Calculated properties

ZrPtS4 (C2/m) was studied in optB88-vdW (remark: without LO-TO splitting), where its top zone-centre optical mode equals 340 cm^-1.
Within GGA-PBE, KF (Fm-3m) is found to have a volume per atom of 19.9 Å3/atom. Measurements on it find a volume of 19.11 Å³/atom (diffraction).
Within GGA-PBE, tetragonal GeTiO₄ (P-42₁m, #113) is found to have an electron band mass of 1.38 m_0.
Within GGA-PBEsol, VW2CN2 (P3m1) is found to have a c-axis resistivity scaling figure of merit (ρ0λ) of 12.77 10⁻¹⁶ Ω m².
monoclinic LuAlO₃ (LuAP) (C2/m, #12) was studied in GGA-PBE, where its theoretical density equals 7.085 g/cc, its mean nearest-neighbour (NN) spacing equals 1.969 Å, its cell length a equals 11.34 Å, its unit cell dimension b equals 3.141 Å, its unit-cell edge length c equals 6.812 Å and its interaxial angle β in the conventional cell equals 104.9 °. Measurements on LuAlO3 (Pnma) find a density of 8.4 g/cm³ (298 K, Ce-activated).
rhombohedral Zr₃Te₂S (R32, #155) (+1.6% biaxial strain in the (0001) plane, other dimensions held) was studied in GGA-PBE, where its softest optical mode frequency at q = 0 (negative if unstable) equals 108.8 cm^-1.
ZnAl7 (R-3m) was studied in LDA, where its volume per atom equals 15.5 Å3/atom.
tetragonal BaPbSn₂O₆ (P4/mmm, #123) (at 15 GPa) was studied in HSE06@PBE, where its computed minimum vertical band gap equals 4.756 eV.
Within revPBE+D3, a two-dimensional crystal of SnSb₂Te₄ (+3% biaxial strain in its plane) (remark: doubtful: the k-points may have missed a band edge, or a crossing of bands) is found to have an ionisation energy of 4.86 eV.
Within r²SCAN, a two-dimensional crystal of PbSiCSn (remark: doubtful) is found to have a WF of 4.48 eV.
trigonal TaHf₂Si₃C₆ (P3m1, #156) (on the lattice of TaTi2Si3C6) was studied in GGA-PBEsol, where its computed bandgap equals 0.00 eV.
monoclinic SiGe₅N₈ (Pm, #6) (-1.5% biaxial strain in the (001) plane) was studied in r²SCAN (remark: doubtful), where its mh* (harmonic average over directions) equals 3.705 m_0.
cubic HgZn₂Sn (F-43m, #216) (at 1 GPa) was studied in WC, where its N(E) within ~0.2 eV of EF equals 0.381 states/eV per atom and its Fermi velocity averaged over the Fermi surface equals 11.40 10⁵ m/s.
rocksalt zirconium monoboride (Fm-3m, #225) was studied in PW91, where its volume per atom equals 14.7 Å3/atom.
monoclinic GaVC₂ (Cm, #8) (+1.5% biaxial strain in the (001) plane) was studied in r²SCAN (remark: doubtful), where its mh* (harmonic average over directions) equals 1.494 m_0.
Within GGA-PBE, tetragonal MnFePt₆ (I4/mmm, #139) is found to have a net spin moment of 0.00 Bohr magnetons per atom.
zincblende indium phosphide (F-43m, #216) (+1% biaxial strain in the (001) plane, other dimensions held) was studied in GW (G₀W₀@PBE), where its computed bandgap equals 0.74 eV. When unstrained InP (zincblende, F-43m) is measured, the band gap is 1.34 eV (300 K).
Within PBE+U, rhombohedral PtB₂CrO₆ (R-3, #148) is found to have a largest single-site spin moment (m_max) of 3.050 μB.
trigonal Zr₂SeTe₃ (P3m1, #156) was studied in GGA-PBEsol, where its computed bandgap equals 0.00 eV.
cubic potassium hexachlorotellurate (at 1 GPa) was studied in LDA, where its volume per atom equals 25.3 Å3/atom. When K2TeCl6 (Fm-3m) at ambient pressure is measured, the volume is 28.96 Å³/atom (diffraction).
CuAlS2 (Amm2) was studied in LDA, where its N(E) within ~0.2 eV of EF equals 0.153 states/eV per atom and its Fermi velocity averaged over the Fermi surface equals 9.224 10⁵ m/s.
Pt3Cu (Pmmm) was studied in GGA-PBEsol, where its N(E) within ~0.2 eV of EF equals 1.396 states/eV per atom.
Within GGA-PBE, tetragonal LaLuGa₂S₆ (P4/mmm, #123) (remark: doubtful: it includes the strain energy of another functional's geometry) is found to have an E_form of -0.87 eV atom⁻¹.
orthorhombic InGa₂As₃ (Imm2, #44) (on the lattice of InGa2P3) was studied in GGA-PBE, where its isotropic shear modulus μ (Hill approximation) equals 36.15 GPa, its VRH Young's modulus equals 96.42 GPa, its VRH Poisson's ratio equals 0.334, its isotropic aggregate VP equals 4.969 km s⁻¹ and its polycrystalline transverse sound velocity equals 2.482 km s⁻¹.
YScInN3 (P-3m1) (P-3m1 order with 0% unlike pairs) was studied in GGA-PBEsol, where its E_form equals -1.24 eV atom⁻¹.
MnFePt2 (I-4m2) was studied in r2SCAN+rVV10, where its net spin moment equals 0.15 Bohr magnetons per atom.
cubic Si₅Ge₃ (P-43m, #215) was studied in Tersoff (force field), where its softest optical mode frequency at q = 0 (negative if unstable) equals 178.4 cm^-1.
Within r²SCAN, ScGaAl2O6 (R3) is found to have an electron band mass of 0.54 m_0.
NiFe (Cm) (+1% biaxial strain in the (001) plane) was studied in GGA-PBE, where its volume per atom equals 11.4 Å3/atom. When unstrained NiFe (P4/mmm) is measured, the volume is 11.49 Å³/atom (diffraction).
tetragonal In₂AlAs₂Sb (I-4m2, #119) was studied in r²SCAN, where its volume per atom equals 28.5 Å3/atom.
Within r2SCAN+D4, S (P3221) is found to have an electron band mass of 0.65 m_0.
Within PBE+D3, rhombohedral NaBiS₂ (sodium bismuth sulfide) (R-3m, #166) (at 4.5 GPa) is found to have a volume per atom of 22.0 Å3/atom.